First-principles data

MACE-MPA-0+D3(BJ) (machine-learned potential) predicts that a neutral S-on-Si antisite in orthorhombic SiS2 in Ibam (36-atom cell, S-rich) has a defect formation energy of 1.8 eV. DFT-PBEsol predicts that a (010)-oriented surface of disilicon carbide (Si2C) in No. 20 (11.0 Å film) has a computed E_g of 0.0 eV. Experiment gives SnS2 (2H polytype, hexagonal layered, P-3m1) an ionisation energy of 6.44 eV (single crystal, (001) face, 300 K, XPS valence band and secondary electron cut-off). DFT-PBEsol predicts that a (001)-oriented surface of tin disulfide (SnS2) in No. 227 (5.2 Å film) has an ionization energy of 5.9 eV. DFT-PBEsol gives MnP-type nickel germanide (001) (8.6 Å film) an E_vac − E_F of 4.6 eV. HSE06@PBE gives the (001) surface of SnGeO4 in P21/c (5.1 Å film) an ionization energy of 8.7 eV. Experiment gives Mo (Im-3m) a = 3.14 Å. DFT-r2SCAN gives body-centered cubic molybdenum a lattice parameter a of 3.155 Å. DFT-PBEsol gives a neutral vacancy on the carbon sublattice (site 2 of 2) in Zr5Al2C3 in No. 166 (30-atom cell) an average outward breathing displacement of the defect's nearest neighbours of 0.061 Å and a maximum host-atom displacement of 0.066 Å. HSE06@PBE gives Ga3AlP3As in No. 8 a computed E_g of 2.0 eV. DFT-PBE predicts that the (001) surface of Mg4ZnO5 in Immm (15.1 Å film) has a computed minimum vertical band gap of 1.774 eV. MACE-MPA-0 (machine-learned potential) predicts that a neutral vacancy on the indium sublattice in L12 Ag3In (32-atom cell, In-rich) has a defect formation energy of 0.9 eV. MACE-MPA-0 (machine-learned potential) gives neutral interstitial copper in rock-salt tin selenide in No. 225 (32-atom cell, from the pure elements) a defect formation energy of 0.8 eV. DFT-PBE predicts that Sc2InN3 in C2/m (remark: doubtful: it includes the strain energy of another functional's geometry) has an E_form of -1.3 eV/atom. AM05 gives a neutral vacancy on the aluminum sublattice (next to 6 Al, 2 Cu, 3 Mo and 1 Ta) in TaMo2Cu2Al6 in No. 8 (33-atom cell, from the pure elements) (remark: doubtful: it includes the strain energy of another functional's geometry) a defect formation energy of 2.7 eV. DFT-PBE predicts that the (11-20) surface of CdZnTe2 in R3m (6.8 Å film) has an average nearest-neighbor distance ⟨d_NN⟩ of 2.686 Å, a height difference between the highest and lowest nuclei in the film of 5.057 Å and a shortest interatomic contact of 2.619 Å. vdW-DF-C09 predicts that a hafnium atom occupying a tantalum lattice site (site 2 of 2) in YLuTa2O8 in No. 3 (1 in 4) has a computed largest gap near E_F of 3.895 eV and a computed E_LUMO − E_HOMO of 0.000 eV. DFT-PBEsol predicts that a neutral vacancy on the oxygen sublattice (next to 2 Ir and 1 Ti) in WTiIr2O8 in No. 71 (24-atom cell, from the pure elements) has a defect formation energy of 3.7 eV. r2SCAN+rVV10 predicts that a 2D sheet of ordered SnS1.5Se0.5 in No. 6 (3 layers) has a hole effective mass (harmonic mean over directions) of 0.536 m_e. DFT (LDA) predicts that a neutral Al vacancy (site 1 of 7) in WAl4 in P1 (30-atom cell) (remark: doubtful) has a N(E) within ~0.4 eV of E_F of 0.426 states/eV per atom. DFT-PBEsol gives In5GaAs3Sb3 in No. 6 a lattice parameter a of 7.656 Å, a unit cell dimension b of 4.404 Å, a c lattice constant of 10.82 Å, a mass density of 5.617 g/cm^3, an average nearest-neighbor distance ⟨d_NN⟩ of 2.648 Å and an angle between the a and c axes of the conventional cell of 90.01 degrees. PBE+D3(BJ) gives a 2D sheet of HfVS4 in No. 10 (2 layers) an E_vac − E_F of 5.9 eV. DFT-PBE gives Bi substituting for Ge (site 3 of 3) in Ge3Si3N8 in Cc (1 in 6) a lattice parameter a of 8.198 Å, a unit cell dimension b of 14.29 Å, a c lattice constant of 5.867 Å, an average distance from the dopant site to its 4 nearest neighbors of 2.159 Å and a ΔV_atom/V_atom of 4.713 %. DFT-r2SCAN gives ordered Hg0.5Zn0.5Se (11-20) in No. 156 (4.1 Å film) an electron affinity of 3.7 eV. PBE+D3 predicts that CaZn2As2 (11-20) in No. 164 (4.2 Å film) (remark: doubtful: it includes the strain energy of another functional's geometry) has a specific surface energy of 0.8 J/m². PET-OMAD-S (machine-learned potential) predicts that In4AlP2As3 in No. 5 has a softest optical mode frequency at q = 0 (negative if unstable) of 61.60 cm⁻¹.